Computed values

1. CdI2-type hafnium disulphide, atomically thin sheet, 3 layers thick: DFT (LDA) theoretical band gap Eg 0.84 eV; vs experimental value: bulk HfS2 (1T layered, P-3m1): band gap = 2.0 eV